{"compound": "orthorhombic CZSiS", "method": "optB86b-vdW", "lattice parameter a [Å]": 7.329, "cell length b [Å]": 6.420, "unit cell dimension c [Å]": 6.138, "observed": "a = 7.437, b = 6.4, c = 6.139 Å (single crystal, 296 K, single-crystal X-ray diffraction, on the paper's own axes)"}
{"compound": "cubic perovskite barium tin oxide", "method": "PBEsol, Reuss's bound at 300 K, on the crystal relaxed again in that", "bulk elastic modulus [GPa]": 143, "observed": "bulk modulus = 178 GPa (cubic perovskite, powder, high-pressure x-ray diffraction)"}